Computed values

Experimentally, BaSn3 (P63/mmc) has a band gap of 0 eV (metallic, no gap).
Task: estimate the WC result for BaSn3 (Pm-3m).
Answer: calculated band-gap energy 0.00 eV

In the lab, Ru (P63/mmc) shows a bulk modulus of 320.8 GPa (300 K).
Q: What does MACE-MPA-0 (machine-learned potential) give for fcc ruthenium metal?
A: The bulk modulus B is 322 GPa.

Task: estimate the HSE06@PBE result for Sr2HfZrO6 (P4/mbm) (+2.4% biaxial strain in the (001) plane).
Answer: calculated direct band gap 5.565 eV

Q: What does GGA-PBEsol give for Nb6CdIn (Pm-3)?
A: The volume is 18.0 Å^3/atom.

Q: What does PBEsol+D3(BJ) give for Be3CdS2Te2 (R3m)?
A: The effective mass of electrons is 0.28 m₀.

Q: What does HSE06 hybrid DFT give for In2GaAlN4 (P21)?
A: The calculated band-gap energy is 1.91 eV.

Task: estimate the PBE+U result for Sr3InNiO6 (R-3c).
Answer: heat of formation -2.41 eV atom⁻¹

Q: What does PET-OMat-S+D3(BJ) (machine-learned potential) give for Cu2HgSiTe4 (Aem2)?
A: The volume is 27.5 Å^3/atom.

Q: What does MACE-MPA-0 (machine-learned potential) give for CaAl2HfO6 (R32)?
A: The volume is 10.1 Å^3/atom.

Task: estimate the PBE+D3(BJ) result for BiVS4 (P2/m) (-1.5% uniaxial strain along [010]).
Answer: calculated band-gap energy 0.00 eV

When unstrained V3Si (A15, Pm-3n) is measured, a = 4.728 Å. When unstrained V3Si (Pm-3n) is measured, the density is 5.67 g/cm³ (X-ray).
Task: estimate the GGA-PBE result for A15 V3Si (Pm-3n) (-2% biaxial strain in the (111) plane).
Answer: lattice parameter a 4.683 Å, volumetric mass density 5.856 g cm⁻³, average nearest-neighbor distance 2.410 Å, shortest V–neighbor distance in the first coordination shell 2.343 Å, maximum first-shell bond length around vanadium 2.955 Å and perpendicular strain ε⊥ along the (111) normal 2.126 %

Task: estimate the GGA-PBEsol result for Mg4NPCl2 (I-4m2).
Answer: effective mass of electrons 0.23 m₀

Task: estimate the vdW-DF2 result for spinel ZnNi2O4 (+2% biaxial strain in the (111) plane).
Answer: total magnetic moment per atom 0.29 μB per atom

Q: What does SCAN give for PbFe2OS2 (Pmmn)?
A: The density of states within about 0.4 eV of the Fermi energy is 0.421 states/eV per atom, the near-EF spin polarization is -36.86 % and the maximum spin magnetic moment on a single atom is 3.358 Bohr magnetons.

Q: What does PBE+D3 give for CsPbI3 (Pm-3m)?
A: The hole effective mass (harmonic mean over directions) is 0.112 m₀.

Measurements on BaTiO3 (P4mm) find a band gap of 3.05 eV (ceramic, 298 K).
Q: What does GW (G₀W₀@PBE) give for rhombohedral BTO (R3m)?
A: The calculated band-gap energy is 4.29 eV.

As measured, Cs2NaBiF6 (Fm-3m) has a volume of 19.40 Å³/atom (diffraction).
Task: estimate the SevenNet-l3i5 (machine-learned potential) result for elpasolite Cs2NaBiF6 (Fm-3m).
Answer: volume 20.2 Å^3/atom

Task: estimate the DFT-LDA result for YHg (Pm-3m) (+2% biaxial strain in the (001) plane).
Answer: density of states within about 0.2 eV of the Fermi energy 1.155 states/eV per atom, average vF 3.234 10⁵ m/s, strain energy per atom 4.386 meV atom⁻¹ and mean in-plane stress (negative in compression) 1.486 GPa

In experiments on unstrained MoP (P-6m2), the band gap is 0 eV (a metal, no gap).
Task: estimate the GGA-PBE result for MoP (P-6m2) (-3% uniaxial strain along [11-20]).
Answer: calculated band-gap energy 0.00 eV

Experimentally, LaScO3 (Pnma) at ambient pressure has a volume of 13.31 Å³/atom (diffraction).
Q: What does DFT-LDA give for LaScO3 (R-3c) (at 6 GPa)?
A: The volume is 12.3 Å^3/atom.

Task: estimate the PET-OMAD-S+D3(BJ) (machine-learned potential) result for BiSbSe3 (R3m) (-0.5% biaxial strain in the (0001) plane).
Answer: softest optical mode frequency at q = 0 (negative if unstable) 50.94 cm^-1

Task: estimate the GGA-PBEsol result for InSbNAs (P3m1) (on the lattice of InGaNAs).
Answer: density of states within about 0.2 eV of the Fermi energy 0.352 states/eV per atom

Q: What does PW91 give for CoNiAl2 (P4/mmm)?
A: The total magnetic moment per atom is 0.13 μB per atom.

Q: What does WC give for ZrSi3O8 (C222)?
A: The calculated band-gap energy is 4.21 eV.

Q: What does GGA-PBEsol give for Mn3Ni3Sn2 (P4mm)?
A: The volume is 13.2 Å^3/atom.

Q: What does GGA-PBE give for MgZn5O6 (P-4m2) (+1.5% uniaxial strain along [100])?
A: The volume is 12.4 Å^3/atom.

Q: What does GGA-PBE give for InGa3Al2N6 (Cm)?
A: The lattice parameter a is 11.97 Å, the b is 3.240 Å, the lattice parameter c is 7.713 Å, the volumetric mass density is 5.311 g cm⁻³, the average nearest-neighbor distance is 1.945 Å and the lattice angle β of the conventional cell is 105.0 °.

Q: What does vdW-DF give for Sr2ScTaO6 (Amm2) (+3.6% shear strain between [001] and [100]) (remark: doubtful: the cell may not be fully relaxed)?
A: The effective mass of electrons is 0.46 m₀.

Task: estimate the PET-OMat-S (machine-learned potential) result for ordered Ag2Se0.25S0.75 (Pm-3m).
Answer: elastic tensor component C11 70.46 GPa, elastic tensor component C12 71.26 GPa and elastic tensor component C44 3.82 GPa

Q: What does GGA-PBEsol give for CaTiCl5 (C2/c)?
A: The calculated band-gap energy is 0.00 eV.

Task: estimate the GGA-PBE result for BiIn2GaO6 (R3).
Answer: heat of formation -1.41 eV atom⁻¹

Q: What does PBE+D3(BJ) give for LaAl4 (I4/mmm)?
A: The volume is 20.6 Å^3/atom.